Computed values

The (010) face of PbTe (lead telluride) in #194 (15.5 Å thick) was studied in r2SCAN, where its E_vac − E_CBM equals 4.15 eV. Measurements on PbTe (phase not stated) find an electron affinity of 4.6 eV (77 K).

Within HSEsol, the SiGe(001) surface in #51 (d_slab = 16.6 Å, hydrogen termination) is found to have an E_vac − E_CBM of 3.59 eV.

A sheet of InSe in R3m (1 layer) was studied in LDA, where its E_vac − E_CBM equals 4.70 eV. Experiment gives InSe (layered, R3m) an electron affinity of 4.45 eV (few layers).

Within LDA, an atomically thin sheet of TiHf2S6 in #12 (2 layers thick) is found to have an E_vac − E_CBM of 5.85 eV.

Within optB86b-vdW, a sheet of Sn4TeS3Se4 in P3m1 (1 layer) is found to have an E_vac − E_CBM of 5.40 eV.

Within r2SCAN, the Ge5Si(010) surface in #44 (d_slab = 12.1 Å, hydrogen termination) is found to have an E_vac − E_CBM of 3.39 eV.

Within PBE, the zinc blende ZnS(110) surface in #216 (7.6 Å thick) is found to have an E_vac − E_CBM of 3.50 eV. In the lab, it shows an electron affinity of 3.8 eV ((110) face, photoemission ionisation energy minus band gap).

Within LDA, the Al3P2As(11-20) surface in #156 (7.8 Å thick) is found to have an E_vac − E_CBM of 4.60 eV.

Within r²SCAN+rVV10, an atomically thin sheet of SnSb2Se2Te2 in #160 (1L) (remark: doubtful) is found to have an E_vac − E_CBM of 4.76 eV.

Within PBE0@PBE, the (010) surface of LiInSe2 in Pna21 (8.6 Å film) is found to have an E_vac − E_CBM of 3.65 eV.

Within HSE06@PBE, an atomically thin sheet of Sb2SSeTe in #160 (2 layers thick) (remark: doubtful) is found to have an E_vac − E_CBM of 4.28 eV.

Within r2SCAN, the (111) surface of Na2Te in Fm-3m (4.1 Å film) is found to have an E_vac − E_CBM of 1.42 eV.

Within r²SCAN+D3(BJ), an atomically thin sheet of rhombohedral bismuth selenide in #166 (2 layers thick) is found to have an E_vac − E_CBM of 5.04 eV.

Within PBE, the Al2Ga2InAs5(010) surface in #8 (4.1 Å thick) is found to have an E_vac − E_CBM of 3.62 eV.

Within PBEsol, the AlGa3P3As(11-20) surface in #160 (7.8 Å thick) is found to have an E_vac − E_CBM of 4.27 eV.

Within r2SCAN, the GaAlAs2(010) surface in #8 (6.0 Å thick) is found to have an E_vac − E_CBM of 4.46 eV.